{"formula": "tetragonal YCrO4", "sg": "I41/amd", "case": "transition: Curie", "xc": "r2SCAN+U fit to orders, Monte Carlo", "Curie temperature from exchange parameters fitted to energies of magnetic configurations [K]": 42, "lab value": "Curie temperature = 9.2 K (by magnetic susceptibility)"}
{"formula": "monoclinic Mn5Pd14", "sg": "C2/m", "xc": "DFT (PBE)", "D_calc [g/cm³]": 9.90, "cohesive energy of the solid [eV per atom]": 3.91, "total DOS at the Fermi energy [per eV per atom]": 0.96}